Calculated properties

- antimony telluride (space group P2<sub>1</sub>/m): PBEsol+D3(BJ) (remark: doubtful: the gap is so narrow that the bands may be crossed or inverted) theoretical smallest direct gap 0.341 eV
- SnGe3SSe3 (space group R3m): PET-OMat-S (machine-learned potential) bulk modulus 34 GPa
- Pd<sub>5</sub>Ag<sub>4</sub> (space group I4/mmm): SG4 density of states within about 0.4 eV of the Fermi level 0.704 states/eV per atom
- Y2CuGa (space group Fm-3m): WC volume 21.3 Å³/atom
- Cs4AuCuAs2 (space group C2/m), -1.5% uniaxial strain along [100]: EV93 theoretical smallest direct gap 1.358 eV
- CsNa<sub>2</sub>InCl<sub>6</sub> (space group R3): DFT (PBEsol) (remark: doubtful) hole mass (harmonic mean over directions) 3.205 m_e
- ScAuTe<sub>2</sub> (space group R3m): DFT (PBEsol) lowest optical phonon at the zone centre (negative if imaginary) 48.96 cm⁻¹
- In<sub>7</sub>P<sub>4</sub>As<sub>2</sub>Sb (space group R3m): r2SCAN meta-GGA volume 27.8 Å³/atom
- ScRh<sub>2</sub>In (space group Fm-3m): r2SCAN meta-GGA density 9.297 g/cm³, mean distance to the nearest neighbour 2.768 Å, lattice constant a 6.392 Å, mean distance from the Sc site to its 8 nearest neighbours 2.768 Å
- PtTe (space group R-3m), ε<sub>biax</sub> = +1.6% in the (0001) plane, all other strains zero: rVV10 (remark: without LO-TO splitting) highest zone-center phonon frequency 154 cm-1; vs measured: PtTe (R-3m): highest zone-centre phonon = 185.1 cm⁻¹ (film, Raman)
- Ta<sub>2</sub>TiCo<sub>9</sub> (space group P-3m1): r2SCAN meta-GGA lattice constant a 5.065 Å, lattice constant c 6.202 Å, density 11.33 g/cm³, mean distance to the nearest neighbour 2.518 Å, shortest distance from Co to its first shell of neighbours 2.513 Å, longest distance from Co to its first shell of neighbours 2.553 Å
- Ca<sub>4</sub>BiSe<sub>2</sub>I (space group I4/mmm): PET-OMat-S (machine-learned potential) (remark: without LO-TO splitting) highest zone-center phonon frequency 201 cm-1